Computed values

According to optB88-vdW, Au7AgCoSn3 (Imm2) (remark: doubtful: it includes the strain energy of another functional's geometry) has a heat of formation of 0.02 eV atom⁻¹.
At the DFT-PBEsol level, Ga2AlAsN2 (C2221) shows a heat of formation of -0.42 eV atom⁻¹.
At the MACE-MPA-0 (machine-learned potential) level, Ni2AuSn (P4/mmm) shows a heat of formation of -0.09 eV atom⁻¹.
At the DFT-PBEsol level, β-PbO2 (P42/mnm) shows a heat of formation of -0.92 eV atom⁻¹. As measured, it has a formation enthalpy of -277.4 kJ/mol (tetragonal, 298 K).
According to MACE-MPA-0 (machine-learned potential), NiGaSe2 (Amm2) has a heat of formation of -0.37 eV atom⁻¹.
At the PET-OMat-S (machine-learned potential) level, NbPd5Si (P4/mmm) shows a heat of formation of -0.52 eV atom⁻¹.
At the RPA@r2SCAN level, GaSb (P2/m) (remark: doubtful: it includes the strain energy of another functional's geometry) shows a heat of formation of 0.19 eV atom⁻¹. In experiments on GaSb (F-43m), the formation enthalpy is -41.9 kJ/mol.
According to PBEsol+D3(BJ), C7H4Cl2Se (P21/m) (remark: doubtful: it includes the strain energy of another functional's geometry) has a heat of formation of 0.15 eV atom⁻¹.
According to DFT (r2SCAN), Nb3TaTi4 (P4/mmm) has a heat of formation of 0.11 eV atom⁻¹.
At the DFT (r2SCAN) level, SrMgO2 (Cmcm) shows a heat of formation of -2.86 eV atom⁻¹.
At the DFT (r2SCAN) level, HfCd (P4/nmm) shows a heat of formation of -0.09 eV atom⁻¹.
At the DFT-PBEsol level, BaCa5O6 (C2/m) shows a heat of formation of -2.93 eV atom⁻¹.
According to hybrid DFT (HSE06), MgScIr4 (F-43m) has a heat of formation of -0.54 eV atom⁻¹.
According to r2SCAN+D3(BJ), Hf2PtTe6 (R-3) has a heat of formation of -0.71 eV atom⁻¹.
At the r2SCAN+SOC level, TiRu6Si5 (Cmmm) (remark: doubtful: it includes the strain energy of another functional's geometry) shows a heat of formation of -0.74 eV atom⁻¹.
At the r2SCAN+D3(BJ) level, BGa2Sb3As6 (P3m1) shows a heat of formation of 0.08 eV atom⁻¹.
According to DFT (LDA), Fe2Mn (P-3m1) has a heat of formation of 0.06 eV atom⁻¹.
According to MACE-MPA-0 (machine-learned potential), Ti8Cr (I4/mmm) has a heat of formation of 0.07 eV atom⁻¹.
According to SevenNet-0 (machine-learned potential), CdInAlSe4 (I-4) has a heat of formation of -0.72 eV atom⁻¹.
At the WC level, PbHgS2 (C2/m) shows a heat of formation of -0.45 eV atom⁻¹.
At the AM05 level, ordered ZnS0.125Se0.25Te0.625 (Pmm2) (remark: doubtful: it includes the strain energy of another functional's geometry) shows a heat of formation of -0.38 eV atom⁻¹.
At the WC level, K2PbSnGeSe4 (Cm) (remark: doubtful: it includes the strain energy of another functional's geometry) shows a heat of formation of -0.67 eV atom⁻¹.
According to MACE-MPA-0 (machine-learned potential), Au3Si (Pm-3m) has a heat of formation of 0.19 eV atom⁻¹.
According to DFT (r2SCAN), Mn6FeInO2 (Fm-3m) has a heat of formation of -0.52 eV atom⁻¹.
According to SevenNet-0 (machine-learned potential), CoNiAg (P3m1) has a heat of formation of 0.24 eV atom⁻¹.
According to hybrid DFT (HSE06), HfCo7 (P-6m2) (remark: doubtful: it relaxed to a cell whose proportions differ from the given one's by over 8%) has a heat of formation of -0.06 eV atom⁻¹.
According to DFT (LDA), HfTiSe4 (C2/m) (remark: doubtful: it includes the strain energy of another functional's geometry) has a heat of formation of -1.21 eV atom⁻¹.
According to DFT-PBEsol, Ba2CuAs2 (Cmc21) has a heat of formation of -0.79 eV atom⁻¹.
At the rVV10 level, Cd2Hg3ZnS6 (Cm) (remark: doubtful: it includes the strain energy of another functional's geometry) shows a heat of formation of -0.44 eV atom⁻¹.
According to SevenNet-0+D3(BJ) (machine-learned potential), ScInGaAlS6 (R3) has a heat of formation of -1.10 eV atom⁻¹.
According to DFT-PBEsol, Pd3Pt9Al4 (Amm2) has a heat of formation of -0.71 eV atom⁻¹.
At the r2SCAN+rVV10 level, Ta4V2Ge5 (Ibam) (remark: doubtful: it includes the strain energy of another functional's geometry) shows a heat of formation of -0.38 eV atom⁻¹.